{"formula": "Pr2CuGe3", "sg": "Fmmm", "xc": "r2SCAN+rVV10", "bulk modulus [GPa]": 91}
{"formula": "HfTa5C5", "sg": "C2/m", "xc": "r²SCAN", "density [g/cm³]": 14.22, "energy above competing phases [meV/atom]": 32, "cohesive energy [eV/atom]": 8.42, "states at Fermi level [per eV per atom]": 0.28}
{"formula": "Ba₂Ta₂O₇", "sg": "Cmcm, orthorhombic", "xc": "r²SCAN", "density [g/cm³]": 7.64, "energy above competing phases [meV/atom]": 14, "cohesive energy [eV/atom]": 6.92}
{"formula": "TaCo2Al5", "sg": "I4/mmm", "case": "(001) surface, no spin", "xc": "r²SCAN", "surface energy [J/m²]": 2.2}
{"formula": "La4O4Se3", "sg": "Amm2", "xc": "HSE06", "computed band gap [eV]": 2.2, "experiment": "optical gap = 1.9 eV (roughly, at an unstated temperature, by diffuse reflectance)"}
{"formula": "Ba₂SiS₄", "sg": "Pnma, orthorhombic", "xc": "r2SCAN, without spin-orbit coupling, over all directions", "mean electron effective mass [electron masses]": 0.80}
{"formula": "Nb3N2", "sg": "C2/m", "xc": "r²SCAN", "net magnetic moment [μB per atom]": 0.0}
{"formula": "KGeIO₆", "sg": "P312, trigonal", "case": "(0001) surface", "xc": "r²SCAN", "surface energy [J/m²]": 0.4}
{"formula": "Li2ZnSnS4", "sg": "Pc", "xc": "r²SCAN", "Fröhlich coupling α of the electrons": 0.95, "binding of the electrons' large polaron [meV]": 41.8, "mass of the electrons' large polaron [mₑ]": 0.518, "Fröhlich coupling α of the holes": 1.57, "binding of the holes' large polaron [meV]": 70.3, "electronic permittivity behind the polarons": 4.64}
{"formula": "PdPt₁₅Si₂₄", "sg": "P3m1, trigonal", "xc": "r²SCAN", "density [g/cm³]": 9.68, "energy above competing phases [meV/atom]": 27, "cohesive energy [eV/atom]": 5.55, "states at Fermi level [per eV per atom]": 0.24}
{"formula": "AgGaTeSe", "sg": "I2₁2₁2₁, orthorhombic", "case": "(011) surface", "xc": "HSE06, as a correction to r2SCAN+rVV10", "ionisation energy by HSE06 at the most stable face [eV]": 5.60, "electron affinity by HSE06 [eV]": 4.18}
{"formula": "Be₈Al₈VSi₇N₂₄", "sg": "P1, triclinic", "xc": "r²SCAN", "shear modulus [GPa]": 148, "Young's modulus [GPa]": 363}
{"formula": "Al₂CS", "sg": "I4̄2d, tetragonal", "case": "substitutional Li impurity at the Al site", "xc": "r2SCAN, against HSE06's band edges", "defect's acceptor level, above the valence-band top [eV]": 1.60, "defect's deepest level, from the nearer band edge [eV]": 0.92, "peak of the defect's emission [eV]": 1.01, "defect's classical barrier to capture [eV]": 0.44}
{"formula": "In12(PClF5)(PF6)11", "sg": "Cm", "xc": "r²SCAN", "volume [Å³ per atom]": 15}
{"formula": "NaGaGeS₄", "sg": "I4̄, tetragonal", "xc": "HSE06", "computed least direct gap [eV]": 3.94, "computed band gap with spin-orbit coupling [eV]": 3.93}
{"formula": "Nb4Fe4Si7", "sg": "I4/mmm", "case": "(100) surface", "xc": "r²SCAN", "surface energy [J/m²]": 2.2}
{"formula": "MgGa₂SnN₄", "sg": "I4̄2m, tetragonal", "xc": "HSE06 with spin-orbit coupling where it matters, at 300 K", "density-of-states mass of the holes in HSE06 [mₑ]": 2.23}
{"formula": "Bi₂SbTe₂", "sg": "C2/m, monoclinic", "xc": "r2SCAN+D4", "net magnetic moment [μB per atom]": 0.0}
{"formula": "Ca3Cu12FeSn16O48", "sg": "Cm", "xc": "HSE06", "remark": "the magnetic order is undecided", "largest atomic moment [μB]": 3.46, "magnetisation [T]": 0.10, "lead of parallel spins over the best other order [meV per magnetic atom]": -1}
{"formula": "Ba₂YGaTe₅", "sg": "Cmc2₁, orthorhombic", "xc": "an optimally tuned hybrid with spin-orbit coupling", "computed band gap [eV]": 1.3, "experiment": "band gap = 1.08 eV (powder, diffuse reflectance)"}
{"formula": "CaCo₃(P₂O₇)₂", "sg": "P2₁/c, monoclinic", "xc": "r2SCAN+U", "bulk modulus [GPa]": 102}
{"formula": "KLaPdO₃", "sg": "Immm, orthorhombic", "xc": "r2SCAN, of the electrons alone, at long wavelengths", "birefringence": 0.352, "refractive index": 2.167}
{"formula": "Zr₂NbB₆", "sg": "P6/mmm, hexagonal", "xc": "r²SCAN", "bulk modulus [GPa]": 259}
{"formula": "Ti6GaSn", "sg": "Amm2", "case": "no spin", "xc": "r²SCAN", "computed band gap [eV]": 0.0}